PbGe(BO3)2 [R-3]; r²SCAN; net moment: 0.0 μB per atom
BaLa4Cu4FeO13 [P4/m]; r²SCAN (remark: without scattering by electrons or spins; metallic, and in good metals electrons carry most of the heat; the lattice part leaves out scattering by electrons, so may be too high); lattice thermal conductivity along a at 300 K by the Boltzmann equation in r2SCAN: 2.05 W/(m K); lattice thermal conductivity along b at 300 K by the Boltzmann equation in r2SCAN: 2.05 W/(m K); lattice thermal conductivity along c at 300 K by the Boltzmann equation in r2SCAN: 4.07 W/(m K); mean lattice thermal conductivity with one isotope of each element at 300 K by the Boltzmann equation in r2SCAN: 2.73 W/(m K); lattice thermal conductivity in its best direction at 300 K by the Boltzmann equation in r2SCAN: 4.07 W/(m K)
Pd4InGe [Pnma]; r²SCAN; theoretical band gap: 0.0 eV
ZnNiF5 [C2/c]; r²SCAN+U; theoretical band gap: 1.3 eV
wurtzite ZnTe [P63mc]; r²SCAN; lattice thermal conductivity along a at 300 K by the Boltzmann equation in r2SCAN: 15.67 W/(m K); lattice thermal conductivity along b at 300 K by the Boltzmann equation in r2SCAN: 15.67 W/(m K); lattice thermal conductivity along c at 300 K by the Boltzmann equation in r2SCAN: 16.20 W/(m K); free path beyond which half of the heat is carried at 300 K by the Boltzmann equation in r2SCAN: 286.2 nm; mean lattice thermal conductivity with one isotope of each element at 300 K by the Boltzmann equation in r2SCAN: 16.42 W/(m K); share of the heat-carrying phonons' scattering that is by four-phonon collisions at 300 K by the Boltzmann equation in r2SCAN: 19.0 % [expt.: ZnTe (F-43m): thermal conductivity 0.18 W/(cm K), or 18 W/(m K) (300 K, lattice part), thermal conductivity 18 W/(m K) (300 K)]
BaNdGaO4 [I4mm]; G0W0@r²SCAN, before the exciton (remark: 4f levels left out); theoretical band gap by G0W0, before the exciton: 5.16 eV
La2O [P4/mmm]; rev-vdW-DF2; volume: 23 Å³ per atom
AsTe2 [C2]; rev-vdW-DF2; net moment: 0.0 μB per atom